First-principles data

We ran BEEF-vdW on zabuyelite (Li2CO3) in C2/c, #15 and found that its lattice parameter a is 8.366 Å, its lattice constant b is 5.017 Å, its lattice parameter c is 6.388 Å and its lattice angle β is 113.91 °. Experimentally, it has a = 8.361, b = 4.977, c = 6.196 Å (298 K, neutron powder diffraction, on the paper's own axes).
We ran DFT-LDA on yellow InCl and found that its lattice parameter a is 11.819 Å. In the lab, InCl (P213) shows a = 12.368 Å (cubic).
We ran DFT-LDA on chalcopyrite CdSiAs2 in I-42d, #122 and found that its lattice parameter a is 5.809 Å and its lattice parameter c is 10.905 Å. In experiments on CdSiAs2 (I-42d), a = 5.884, c = 10.882 Å (chalcopyrite, 298 K).
When pyrochlore Sn2Ta2O7 is calculated with r2SCANh, the lattice parameter a is 10.610 Å. When it is measured, a = 10.47 Å (diffraction).
We ran vdW-DF2 on Cs2AgF4 in Cmce, #64 and found that its lattice parameter a is 14.676 Å, its lattice constant b is 6.604 Å and its lattice parameter c is 6.604 Å.
When Sn2P2Se6 in P2_1/c, #14 is calculated with r2SCAN meta-GGA (remark: it relaxed far from the starting structure), the lattice parameter a is 6.903 Å, the lattice constant b is 7.836 Å, the lattice parameter c is 12.058 Å and the lattice angle β is 124.13 °. Measurements on it find a = 6.81, b = 7.679, c = 11.706 Å (diffraction structure determination, on the paper's own axes).
When CaC2 in I4/mmm, #139 is calculated with BLYP, the lattice parameter a is 3.959 Å and the lattice parameter c is 6.418 Å. In the lab, CaC2 (I4/mmm) shows a = 3.87, c = 6.37 Å (C11 tetragonal).
We ran optB86b-vdW on antifluorite Rb2S in Fm-3m, #225 and found that its lattice parameter a is 7.703 Å. As measured, it has a = 7.665 Å (fluorite or antifluorite type).
When hexagonal Ce3Al is calculated with AM05, the lattice parameter a is 6.559 Å and the lattice parameter c is 5.272 Å. Measurements on it find a = 7.05, c = 5.462 Å (α, A3).
When β-FeB in Pnma, #62 is calculated with MS2, the lattice parameter a is 5.413 Å, the lattice constant b is 2.943 Å and the lattice parameter c is 3.978 Å. In the lab, it shows a = 5.493 Å (polycrystal, XRD, on the paper's own axes).
We ran PBE+D3 on KDP-type NH6AsO4 and found that its lattice parameter a is 7.580 Å and its lattice parameter c is 7.892 Å. In experiments on NH6AsO4 (I-42d), a = 7.694, c = 7.718 Å (tetragonal, paraelectric).
We ran HSE06+D3 on TmZn in Pm-3m, #221 and found that its lattice parameter a is 3.456 Å. Experimentally, TmZn (Pm-3m) has a = 3.514 Å (diffraction).
We ran vdW-DF-cx on half-Heusler ZrNiSn and found that its lattice parameter a is 6.080 Å. Experimentally, ZrNiSn (F-43m) has a = 6.11 Å (half-Heusler, MgAgAs type).
We ran optB88-vdW on Pr3Ga3Ge2O10S3 in P-62c, #190 and found that its lattice parameter a is 10.151 Å and its lattice parameter c is 7.432 Å.
When LiBa4Ga5Se12 in P-42_1c, #114 is calculated with r2SCAN0, the lattice parameter a is 13.675 Å and the lattice parameter c is 6.539 Å. Measurements on it find a = 13.591, c = 6.515 Å (93 K, diffraction).
We ran vdW-DF2 on YbFe2O4 in R-3m, #166 and found that its lattice parameter a is 3.539 Å and its lattice parameter c is 25.867 Å. Measurements on it find a = 3.455 Å (YbFe2O4 type, single crystal, X-ray diffraction).